First-principles data

Formula  Symmetry  System  experiment  Functional  Remark  Result
GaP  P4_2/mnm  -  GaP (F-43m): band gap 2.26 eV (approximate)  CAM-B3LYP  -  computed maximum gap around the Fermi energy 4.433 eV; computed E_gap (HOMO-LUMO) 4.433 eV
Na2LiScCl6  R3  substitutional cadmium impurity at the sodium site (CdNa) (site 2 of 2), 1-in-6 replacement  -  DFT (r2SCAN)  -  computed maximum gap around the Fermi energy 3.286 eV; computed E_gap (HOMO-LUMO) 0.560 eV
KMnCl3  P-1  substitutional iron impurity at the manganese site (FeMn), 1-in-6 replacement  -  DD-RSH-CAM  doubtful  computed maximum gap around the Fermi energy 7.854 eV
defect chalcopyrite CdAl2S4  I-4  neutral Cd vacancy, 35-atom cell  undoped CdAl2S4 (I-4): band gap 3.82 eV (single crystal, 295 K, transmittance and reflectance)  DFT-LDA  -  computed maximum gap around the Fermi energy 2.351 eV; computed E_gap (HOMO-LUMO) 0.000 eV
Mg2InPN4  Pmn2_1  -  -  hybrid DFT (HSE06)  -  computed maximum gap around the Fermi energy 3.274 eV; computed E_gap (HOMO-LUMO) 3.274 eV
Cu2SnCl6  -  substitutional gold impurity at the copper site (AuCu) in a sheet, 1-in-8 replacement  -  HSE12s  doubtful  computed maximum gap around the Fermi energy 2.965 eV
CdO  P6_3mc  neutral missing cadmium atom (VCd) (site 1 of 2), 32-atom supercell  undoped CdO (phase not stated): band gap 0.84 eV (100 K, indirect, thermoreflectance)  hybrid DFT (HSE06)  -  computed maximum gap around the Fermi energy 0.419 eV; computed E_gap (HOMO-LUMO) 0.189 eV; maximum local spin moment 0.628 μ_B
YScO4  Cm  substitutional lutetium impurity at the yttrium site (LuY), 1-in-4 replacement  -  DD-r²SCANH  -  computed maximum gap around the Fermi energy 6.482 eV; computed E_gap (HOMO-LUMO) 6.482 eV
K2CdPbO4  P2/m  neutral hydrogen interstitial (H_{i}), 32-atom supercell  -  MS0  -  computed maximum gap around the Fermi energy 1.037 eV; computed E_gap (HOMO-LUMO) 0.000 eV
Pb6CdTe7  I4/mmm  -  -  LC-ωPBE  -  computed maximum gap around the Fermi energy 4.549 eV; computed E_gap (HOMO-LUMO) 4.549 eV
ordered Sn0.2Si0.8  Imma  neutral missing silicon atom (VSi) (site 4 of 4), 50-atom supercell  -  hybrid DFT (HSE06)  -  computed maximum gap around the Fermi energy 0.288 eV; computed E_gap (HOMO-LUMO) 0.000 eV
Na2Te3Mo3O16  C2  neutral missing oxygen atom (VO) (site 8 of 8), 24-atom supercell  undoped Na2Te3Mo3O16 (C2): band gap 2.95 eV  MN15  -  computed maximum gap around the Fermi energy 3.875 eV; computed E_gap (HOMO-LUMO) 3.875 eV
ordered ZnS0.25Se0.25Te0.5  R3m  -  -  DD-PBE0  -  computed maximum gap around the Fermi energy 1.286 eV; computed E_gap (HOMO-LUMO) 1.286 eV
KSr2InBr6  R3  neutral potassium on the strontium site (KSr) (site 2 of 2), 30-atom supercell  -  hybrid DFT (HSE06)  -  computed maximum gap around the Fermi energy 2.771 eV; computed E_gap (HOMO-LUMO) 0.836 eV; total spin moment per cell 1 μ_B; maximum local spin moment 0.378 μ_B
CuZn3InS5  P1  Cl substituting for S (site 2 of 10), 10% Cl  -  r²SCAN+D3(BJ)-ATM  doubtful: the moment doesn't fit the electron count, so bands are partly filled on this k-mesh  computed maximum gap around the Fermi energy 0.351 eV; computed E_gap (HOMO-LUMO) 0.000 eV
BaPbSn2O6  Pmm2  substitutional lanthanum impurity at the barium site (LaBa), 1-in-4 replacement  -  hybrid DFT (HSE06)  -  computed maximum gap around the Fermi energy 2.502 eV; computed E_gap (HOMO-LUMO) 0.000 eV